Computed values

Q: What does PET-MAD-S 1.6 (machine-learned potential) give for Be4K4AsP3 (space group Imm2, orthorhombic)?
A: The volume is 21.2 Å³/atom.

Task: estimate the HSE06 result for IrBa (space group R-3m, rhombohedral).
Answer: volume 38.0 Å³/atom

Q: What does HSE06 give for Li2RbAs (space group Fm-3m, cubic)?
A: The volume is 21.6 Å³/atom.

Task: estimate the PET-MAD-S 1.6 (machine-learned potential) result for ZnLu2BaSe5 (space group I4/mcm, tetragonal).
Answer: volume 24.3 Å³/atom

Q: What does optB86b-vdW give for TaLaGe (space group P4/nmm, tetragonal)?
A: The volume is 23.1 Å³/atom.

Q: What does r²SCAN give for Ga2NiS4 (space group I-4, tetragonal)?
A: The volume is 20.4 Å³/atom.

Task: estimate the PET-OMAD-S (machine-learned potential) result for HgCdZn2S3Se (space group Pm, monoclinic).
Answer: volume 22.7 Å³/atom

Task: estimate the PET-OMat-S+D3(BJ) (machine-learned potential) result for NSe2 (space group Im-3).
Answer: volume 22.4 Å³/atom

Q: What does SCAN give for InAg2Ti (space group P4mm, tetragonal)?
A: The volume is 17.9 Å³/atom.

Q: What does M06-SX give for V2YLaO8 (space group I-4m2, tetragonal)?
A: The volume is 14.2 Å³/atom.

Task: estimate the PBEsol result for SnPb4STe4 (space group R3m, rhombohedral).
Answer: volume 31.3 Å³/atom

Q: What does r²SCAN give for CdGa2PbAs4 (space group I-42m)?
A: The volume is 26.2 Å³/atom.

Q: What does SOGGA give for Hg4SiGe3 (space group Pmm2, orthorhombic)?
A: The volume is 25.9 Å³/atom.

Q: What does SevenNet-l3i5+D3(BJ) (machine-learned potential) give for LuFBr2 (space group Immm, orthorhombic)?
A: The volume is 27.1 Å³/atom.

Q: What does r²SCAN give for NbRu3 (space group P63/mmc)?
A: The volume is 14.5 Å³/atom.

Q: What does PBEsol give for NbNi2 (space group Immm) (+1.2% biaxial strain in the (001) plane)?
A: The volume is 12.8 Å³/atom.

Task: estimate the r²SCAN result for Li2O (space group Pnma).
Answer: volume 7.6 Å³/atom
Measurements on Li2O (Fm-3m) find a volume of 8.22 Å³/atom (diffraction).

Task: estimate the HSE06 result for RbH2SI (space group Pmma).
Answer: volume 34.2 Å³/atom

Task: estimate the PET-OMat-S (machine-learned potential) result for Al3InP2Sb2 (space group R3m, rhombohedral) (+1.5% (0001) biaxial strain).
Answer: volume 27.3 Å³/atom

Task: estimate the r²SCAN result for AlGa3Mg2O8 (space group R3m, rhombohedral).
Answer: volume 10.1 Å³/atom

Q: What does PBEsol give for BeMgSn2As4 (space group I-4)?
A: The volume is 24.5 Å³/atom.

Task: estimate the r²SCAN result for W2Ta (space group Cmmm, orthorhombic).
Answer: volume 16.5 Å³/atom

Q: What does PBEsol give for ZrTaCGe (space group P-6m2, hexagonal)?
A: The volume is 14.9 Å³/atom.

Task: estimate the PBEsol result for GaZr2O (space group Cm, monoclinic).
Answer: volume 15.6 Å³/atom